* trigonal In5GaSe6 in P3m1, #156, substitutional lead impurity at the indium site (Pb_{In}) (site 2 of 5), 1 in 20: DFT-LDA (remark: doubtful: the moment doesn't fit the electron count, so bands are partly filled on this k-mesh) net μ_spin per cell 0.614 μB, maximum local spin moment 0.190 μB
* tetragonal In2SbBi in I-42d, #122, (110) facet, 7.0 Å film: DFT-LDA (remark: doubtful: the gap is so narrow that the bands may be crossed or inverted) computed minimum direct band gap 0.249 eV
* tetragonal Rb2CuAuBr6 in I4/mmm, #139: r2SCAN meta-GGA CBM effective mass 0.25 m_0
* tetragonal YCu4P2 in P42/mnm, #136, neutral phosphorus-on-copper antisite defect (P_{Cu}), 28-atom cell: GGA-PBEsol DOS within ~0.4 eV of E_F 0.261 states/eV per atom
* Be2Re, slab model of the (10-10) surface, about 11 Å thick, with Ga for the outermost Be: MS-PBEl DOS within ~0.2 eV of E_F 0.420 states/eV per atom
* tetragonal AgIn2AsSe2 in I-4m2, #119, (100) facet, 6.4 Å film: r²SCAN+D3(BJ)-ATM work function Φ 4.67 eV
* monoclinic Zr3TiTe12 in Cm, #8: HSEsol DOS within ~0.4 eV of E_F 0.217 states/eV per atom
* PrCuSb2 in P4/nmm, (100) surface, 4.3 Å film: rVV10+U (remark: doubtful: it includes the strain energy of another functional's geometry) surface energy γ 0.80 J/m²
* SrMg5Pd2 in Immm, (010) surface, 4.1 Å film: r2SCAN meta-GGA surface energy γ 0.79 J/m²
* trigonal In2Ga4As3Sb3 in P31m, #157, substitutional silicon impurity at the arsenic site (Si_{As}), 1 in 9: r²SCAN+SOC (remark: doubtful: it includes the strain energy of another functional's geometry) substitution energy E_sub 1.29 eV
* hexagonal Co3Si in P63/mmc, #194, substitutional lithium impurity at the silicon site (Li_{Si}), 16.7% Li: PBEsol+DMFT highest long-lived on-site d-electron moment in the paramagnetic (PM) phase 0.471 μB, maximum instantaneous local moment of a d shell 1.493 μB
* tetragonal Ta7Si in I4/mmm, #139: GGA-PBEsol DOS within ~0.4 eV of E_F 0.949 states/eV per atom
* zinc-blende HgSe in F-43m, #216: r2SCAN meta-GGA mean atomic volume 29.5 Å³ per atom; vs observed: volume 27.98 Å³/atom (diffraction)
* monoclinic SrMg4In8 in C2/m, #12, neutral indium-on-magnesium antisite defect (In_{Mg}), 26-atom cell: r²SCAN+rVV10 DOS within ~0.4 eV of E_F 0.398 states/eV per atom
* monoclinic Sr2Cu2Zn in C2/m, #12: MACE-MPA-0 (machine-learned potential) arithmetic mean of the Voigt and Reuss shear moduli 16.40 GPa, VRH Young's modulus 41.22 GPa, Poisson's ratio (Voigt–Reuss–Hill average) 0.257, longitudinal wave velocity of the polycrystalline aggregate 3.235 km/s, polycrystalline transverse sound velocity 1.851 km/s, elastic Debye temperature θ_D 208.0 K
* trigonal Hf3VC2As2 in P3m1, #156: r²SCAN+SOC DOS within ~0.4 eV of E_F 0.433 states/eV per atom
* orthorhombic NbTe5 in Cmcm, #63: optB88-vdW DOS within ~0.4 eV of E_F 0.469 states/eV per atom
* ScPtAgIn, slab model of the (110) surface, about 12 Å thick, with Au for the outermost Ag: GGA-PBEsol work function Φ 4.27 eV
* tetragonal Fe7Ir in I4/mmm, #139, (100) facet, 8.0 Å film: r2SCAN meta-GGA surface energy γ 2.52 J/m²
* monoclinic PdAgF4 in P21/c, #14, (001) facet, 11.2 Å film: GGA-PBEsol surface energy γ 0.29 J/m²
* cubic Ti3Sn in Pm-3m, #221, substitutional copper impurity at the tin site (Cu_{Sn}), 1 in 8: r2SCAN meta-GGA DOS within ~0.4 eV of E_F 1.311 states/eV per atom
* hexagonal MgScNi in P-62m, #189, (10-10) facet, 6.1 Å film: MACE-MPA-0 (machine-learned potential) surface energy γ 1.16 J/m²
* hexagonal Ti4C2PSe in P-6m2, #187, (11-20) facet, 8.0 Å film: GGA-PBEsol work function Φ 4.12 eV
* tetragonal MnPt8 in I4/mmm, #139: BEEF-vdW DOS within ~0.4 eV of E_F 1.156 states/eV per atom, spin polarization near the Fermi level 18.77 %, maximum local spin moment 3.762 μB